When BaIn2P2 (P21/m) is calculated with r2SCAN+rVV10, the average volume per atom is 27.2 Å^3/atom. In experiments on it, the volume is 26.92 Å³/atom (90 K, diffraction).

When lanthanum magnesium titanate (P21/c) (gap: HSE06, wavelength: 589, thickness: 500) is calculated with r2SCAN+U with independent particles and HSE06's gap, at 589 nm, the refractive index n at 589 nm (below the direct band gap) is 2.16 and the birefringence Δn at 589 nm for a photon energy below the direct gap is 0.028.

When Pd4AlSi(210) surface (Pnma) is calculated with DFT (r2SCAN), the surface energy per unit area is 1.51 J/m^2.

We ran r2SCAN+rVV10 on Cr3Si-type trimolybdenum silicide(310) surface and found that its surface energy per unit area is 3.25 J/m^2.

We ran DFT (r2SCAN) on the (0001) surface of TlNdSe2 (R-3m) (remark: 4f levels left out) and found that its ionisation energy is 4.35 eV.

We ran DFT (r2SCAN) on LaCu2Ge2(112) surface (I4/mmm) and found that its surface energy per unit area is 1.21 J/m^2.

We ran the study of adsorption in the RPA (on RPBE's orbitals and structures) on L10 FeNi(101) surface (P4/mmm) (sites: 2) and found that its energy of on-top CO relative to the most favourable alternative site in the random-phase approximation is 0.25 eV.

When Bi3SbTe6 (R3m) is calculated with hybrid DFT (HSE06), the calculated min. direct gap is 0.78 eV.

When NiVO4 (C2/m) is calculated with DFT (r2SCAN), the average volume per atom is 10.9 Å^3/atom.

When Bi2GeS4 (R-3m) is calculated with DFT (r2SCAN), the splitting between the spin-up and spin-down conduction band minima is 0.00 eV, the vertical energy gap from the conduction band edge to the next band up is 0.97 eV, the minimum VB1–VB2 splitting over states near the VBM is 0.69 eV, the minimum eigenvalue of the hole effective-mass tensor is 0.37 mₑ, the mh* along the heaviest direction is 0.48 mₑ and the energy separation between the VBM and the opposite-spin valence band edge is 0.00 eV.

When AgHg2GaSe4 (I-4) is calculated with r2SCAN+rVV10, the shear modulus G is 14 GPa and the Young modulus is 38 GPa.

We ran DFT (r2SCAN) on Pd5B (P21/c) and found that its ΔHf is -0.23 eV/atom.

When IrGe (Pnma) is calculated with r2SCAN, with the LDA for the positron, the bulk positron lifetime is 144 ps.

When Pd5InAl2 (I4/mmm) is calculated with DFT (r2SCAN), the bulk modulus is 159 GPa.

When TaMoB3(010) surface (Cmcm) is calculated with the study of adsorption in HSE06+D4 (starting from r2SCAN's structures), the HSE06-D4 Ead of S is -2.25 eV.

We ran r2SCAN+rVV10 on the (0001) surface of 2H-NbS2 (P63/mmc) and found that its ionisation energy is 6.34 eV.

We ran DFT (r2SCAN) on La2Zn3Ga5 (P-4m2) and found that its net magnetization is 0.00 Bohr magnetons per atom.

We ran DFT (r2SCAN) on Zr5BN4 (I4/m) (remark: 94% if the elements aren't told apart) and found that its area fraction of the dominant facet family in the Wulff shape is 61 %.

We ran DFT (r2SCAN) on D1a WNi4 and found that its average volume per atom is 11.3 Å^3/atom. In experiments on it, the volume is 11.67 Å³/atom (diffraction).

We ran RPBE on LiNi4Cu7(-121) surface (P-1) (non-spin-polarized) and found that its vacuum work function is 4.52 eV.

When BaMg2O3 (Cmc21) (no spin) is calculated with DFT (r2SCAN), the ΔHf is -2.83 eV/atom.

When La10Bi8O27 (P1) is calculated with G0W0@r2SCAN (with r2SCAN's spin-orbit coupling added), the smallest direct bandgap in single-shot GW (G₀W₀) with spin–orbit effects is 2.61 eV and the calculated G₀W₀+SOC gap difference Eg(direct) − Eg(fundamental) is 0.00 eV.

We ran DFT (r2SCAN) on a neutral N vacancy in Y3MgN (Pm-3m) (μ_N at the N-rich limit) and found that its energy of formation is 4.26 eV.

When Sc4AgIn3(110) surface (P4/mmm) is calculated with DFT (r2SCAN), the vacuum work function is 3.81 eV.

When MgPtIn(100) surface (Pnma) is calculated with r2SCAN+rVV10, the vacuum work function is 3.42 eV.

When the (112) surface of Al2SbAs (P-4m2) is calculated with DFT (r2SCAN), the surface energy per unit area is 0.69 J/m^2.

When the (112) surface of Ta3Mo (Immm) is calculated with DFT (r2SCAN), the vacuum work function is 4.77 eV.

We ran DFT-PBEsol on the (21-31) surface of Ti6CO2 (P-31m) and found that its surface energy per unit area is 2.20 J/m^2.

When Bi3SbSe6 (Cm) is calculated with r2SCAN+rVV10, the bulk modulus is 33 GPa.

When Ba2GeP2 (P21/c) is calculated with DFT (r2SCAN), the bulk modulus is 39 GPa.

When Ge4TeS3 (Pmn21) is calculated with G0W0@r2SCAN, the quasi-particle gap from single-shot GW is 1.00 eV.

When KBaNbS4 (Pnma) is calculated with G0W0@r2SCAN, the quasi-particle gap from single-shot GW is 3.59 eV.